Calculated properties

Crystal	Symmetry	System	Theory	Remark	Result	experiment
Zn$_7$MgO$_8$	P3m1, #156	-2% isotropic strain within the (0001) plane	rigid-ion Morse (force field)	-	volume 12 Å³/atom	-
SnSiO$_4$	P2$_1$/c, #14	ε$_{biax}$ = +2.4% in the (001) plane, all other strains zero	GLLB-SC	-	hole mass (harmonic mean over directions) 1.780 m_e	-
Ru$_4$Ge$_3$Si	R3, #146	-	PET-MAD-S 1.6+D3(BJ) (machine-learned potential)	-	bulk modulus 159 GPa	-
PtFe	Pm-3m	-	PBE+SOC	not the ground state	net moment 1.7 μB/atom	PtFe (P4/mmm): net moment = 1.7 μB/atom
CuBa	Pm$\bar{3}$m, #221	-	MACE-MPA-0 (machine-learned potential)	-	energy relative to the P63/mmc structure 129.6 meV/atom	-
GaCuOSe	R3m, #160	under 3 GPa pressure	revPBE	-	density of states within about 0.2 eV of the Fermi level 0.379 states/eV per atom; mean Fermi velocity 3.034 10⁵ m/s	-
Hg3ZnS2Se2	Cm	-	r2SCAN	doubtful	energy of formation -0.4 eV/atom	-
TiW$_2$ZrSi$_4$	Pmm2, #25	under 16 GPa pressure	r2SCAN	-	lattice constant a 3.100 Å; lattice constant b 7.789 Å; lattice constant c 4.751 Å; density 8.960 g/cm³; mean distance to the nearest neighbour 2.542 Å; shortest distance from Si to its first shell of neighbours 2.510 Å	-